With PBEsol, we obtain for Pt2CuAl in P4/mmm a mean density of states in a window of roughly ±0.2 eV centred on EF of 0.190 states/eV per atom, an average Fermi velocity of 6.193 10⁵ m/s, a free-carrier plasma energy averaged over all directions of 4.097 eV, a ħω_p,ab of 3.652 eV, a Drude plasma frequency for light polarized along c of 4.867 eV and a directionally averaged resistivity–mean free path product of 21.04 10⁻¹⁶ Ω m².
With BEEF-vdW, we obtain for Nb2Ag in I4/mmm a mean density of states in a window of roughly ±0.2 eV centred on EF of 0.752 states/eV per atom.
Calculations on PdCu in C2/m with HSE06 yield a mean density of states in a window of roughly ±0.2 eV centred on EF of 0.227 states/eV per atom and an average Fermi velocity of 8.763 10⁵ m/s.
Calculations on L12 Fe3Ga (+3% shear strain between [001] and [110]) with vdW-DF-cx yield a mean density of states in a window of roughly ±0.2 eV centred on EF of 0.569 states/eV per atom, an average Fermi velocity of 2.658 10⁵ m/s, a spin polarisation in the vicinity of the Fermi level of -5.84 %, a highest spin magnetic moment among all atomic sites of 2.304 Bohr magnetons, an E(ε) − E(0) of 4.322 meV atom⁻¹ and a shear component of the stress tensor of 3.952 GPa. In experiments on unstrained Fe3Ga (Fm-3m), the ordered moment is 2.5 μB (for Fe).
Calculations on La2C in P4/mmm with PBEsol yield a mean density of states in a window of roughly ±0.2 eV centred on EF of 0.847 states/eV per atom, an average Fermi velocity of 3.732 10⁵ m/s, a G_VRH of 32.70 GPa, a polycrystalline Young's modulus (Hill) of 83.80 GPa, a C11 of 116.2 GPa and a C12 of 35.31 GPa.
Calculations on Mg4Pt2SnGe in P-6m2 with LDA yield a mean density of states in a window of roughly ±0.2 eV centred on EF of 0.216 states/eV per atom.
With LDA, we obtain for NbMoSe3Te in P3m1 (-2% biaxial strain in the (0001) plane) a mean density of states in a window of roughly ±0.2 eV centred on EF of 0.528 states/eV per atom.
With LDA, we obtain for YTi3 in Cmcm a mean density of states in a window of roughly ±0.2 eV centred on EF of 1.084 states/eV per atom.